Computed values

Ta2MoS4Se2 (P3m1) by rev-vdW-DF2 => density of states within about 0.2 eV of the Fermi energy 0.608 states/eV per atom
CsCl-type TiAu by DFT-LDA => density of states within about 0.2 eV of the Fermi energy 1.689 states/eV per atom, mean Fermi velocity ⟨vF⟩ 2.744 10⁵ m/s, maximum atom-resolved spin moment 0.000 μB [expt.: TiAu (orthorhombic Pmma): ordered moment = 0.15 μB (for Ti, neutron diffraction)]
tetragonal Cu1 Mo2 Ti3 (P4/mmm) by r2SCAN meta-GGA => density of states within about 0.2 eV of the Fermi energy 1.063 states/eV per atom, G_Hill 24.91 GPa, Hill-averaged Young's modulus 71.02 GPa, second-order elastic constant C11 223.3 GPa, second-order elastic constant C12 142.5 GPa, second-order elastic constant C13 113.8 GPa
trigonal C4 Hf1 Ti5 (P3m1), pressurized to 16 GPa by HSE06 hybrid DFT => density of states within about 0.2 eV of the Fermi energy 0.192 states/eV per atom
tetragonal Co2 Ni1 W1 (P4/mmm), -1.2% uniaxial deformation along [001] by DFT (PBEsol) (remark: doubtful: the average over energy may be far from the value at the Fermi level itself, and can even change the other way) => density of states within about 0.2 eV of the Fermi energy 0.503 states/eV per atom
Co2NbGe2 (I4/mmm) by vdW-DF2 => density of states within about 0.2 eV of the Fermi energy 0.741 states/eV per atom
tetragonal As1 Pd2 Rh2 Sb1 (P4mm) by v2-sregTM => density of states within about 0.2 eV of the Fermi energy 0.160 states/eV per atom
Cd4Sb2Te (I4/mmm) by WC => density of states within about 0.2 eV of the Fermi energy 0.647 states/eV per atom